Computed values

orthorhombic NaBO2 (sodium metaborate) (#36) (+3% strain applied along the [010] axis) was studied in DD-RSH-CAM, where its theoretical smallest valence-to-conduction band gap at the same k-point equals 9.468 eV.

Within HSEsol, orthorhombic InAlPBi (#17) (constrained to the InAlPSb lattice) is found to have a theoretical smallest valence-to-conduction band gap at the same k-point of 0.280 eV.

Within DD-PBE0, trigonal Lu2H2ClI3 (#156) is found to have a theoretical smallest valence-to-conduction band gap at the same k-point of 4.686 eV.

Within HSE06, hexagonal AgLiF2 (#194) is found to have a theoretical smallest valence-to-conduction band gap at the same k-point of 3.999 eV.

trigonal IrCsTe2 (#164) was studied in HSE06, where its theoretical smallest valence-to-conduction band gap at the same k-point equals 1.950 eV, its shear modulus (VRH average) equals 29.94 GPa, its Young's modulus (Voigt–Reuss–Hill average) equals 74.97 GPa, its second-order elastic constant C11 equals 111.2 GPa, its second-order elastic constant C12 equals 34.51 GPa and its second-order elastic constant C13 equals 25.25 GPa.

Within HSE06, MgGeAs2 (Pna21) is found to have a theoretical smallest valence-to-conduction band gap at the same k-point of 1.623 eV.

monoclinic AlGa3PSb3 (#8) ((010)-plane biaxial strain: -1%) was studied in B1WC, where its theoretical smallest valence-to-conduction band gap at the same k-point equals 0.830 eV.

Within HISS, trigonal MoTiSSe3 (#156) ((0001)-plane biaxial strain: +1.6%) (remark: doubtful) is found to have a theoretical smallest valence-to-conduction band gap at the same k-point of 1.345 eV.

Within HSE06, beta-dimagnesium silicide (uniaxial strain ∥ [111]: +2%, transverse dimensions constant) is found to have a theoretical smallest valence-to-conduction band gap at the same k-point of 2.339 eV, a total energy per atom referenced to zero strain of 3.127 meV atom⁻¹ and a stress along the uniaxial loading direction (positive for tension) of 2.322 GPa. Measurements on unstrained Mg2Si (Fm-3m) find a smallest direct gap of 2.17 eV (roughly, at 77 K, by reflectivity).

hexagonal tungsten silicide (#180) (+0.5% strain applied along the [1-100] axis) was studied in sX-LDA, where its theoretical smallest valence-to-conduction band gap at the same k-point equals 0.899 eV.

Within HSE06, tetragonal SnSi7 (#115) ((001)-plane biaxial strain: +1%) is found to have a theoretical smallest valence-to-conduction band gap at the same k-point of 0.907 eV.

Within DD-RSH-CAM+SOC, trigonal Zn2MgP2 (#164) is found to have a theoretical smallest valence-to-conduction band gap at the same k-point of 2.236 eV.

cubic BZO (+2% strain applied along the [001] axis) was studied in r2SCAN, where its theoretical smallest valence-to-conduction band gap at the same k-point equals 3.894 eV. When unstrained BaZrO3 (cubic perovskite, Pm-3m) is measured, the smallest direct gap is 4.89 eV (UV-visible transmittance).

Within HSE06, rhombohedral SnPbS2 (#166) is found to have a theoretical smallest valence-to-conduction band gap at the same k-point of 0.265 eV.

Within PBEsol+D3, rhombohedral ZnCd5SSe5 (#146) ((0001)-plane biaxial strain: -0.5%) is found to have a theoretical smallest valence-to-conduction band gap at the same k-point of 0.821 eV.

Within LDA, tetragonal TiSiO4 (titanium orthosilicate) (#82) is found to have a theoretical smallest valence-to-conduction band gap at the same k-point of 4.389 eV.

hexagonal NbNaO2 (#194) was studied in LDA, where its theoretical smallest valence-to-conduction band gap at the same k-point equals 1.806 eV.

Li4SrN2 (I41/amd) was studied in r2SCAN0, where its theoretical smallest valence-to-conduction band gap at the same k-point equals 3.044 eV.

Within r2SCAN+D4, Ga2Al2PAs3 (Fmm2) is found to have a theoretical smallest valence-to-conduction band gap at the same k-point of 1.777 eV.

trigonal ZnHgCd4S6 (#156) (constrained to the Cd4HgZnSe6 lattice) was studied in RS-DDH, where its theoretical smallest valence-to-conduction band gap at the same k-point equals 1.490 eV.

Within B3PW91, trigonal InZnRbBr6 (#149) is found to have a theoretical smallest valence-to-conduction band gap at the same k-point of 4.243 eV.

SrSeO4 (I41/a) (-1.5% biaxial strain in the (001) plane) was studied in B1WC, where its theoretical smallest valence-to-conduction band gap at the same k-point equals 5.643 eV.

monoclinic SnMg3SrN4 (#8) ((001)-plane biaxial strain: +0.75%) was studied in GW (G0W0 from HSE06), where its theoretical smallest valence-to-conduction band gap at the same k-point equals 2.513 eV.

Within DD-r2SCANH, orthorhombic Al2GaN3 (#44) ((001)-plane biaxial strain: -2%) is found to have a theoretical smallest valence-to-conduction band gap at the same k-point of 5.427 eV. When Al2GaN3 (alloy, P63mc) is measured, the band gap is 4.87 eV (film, optical transmittance and reflectance).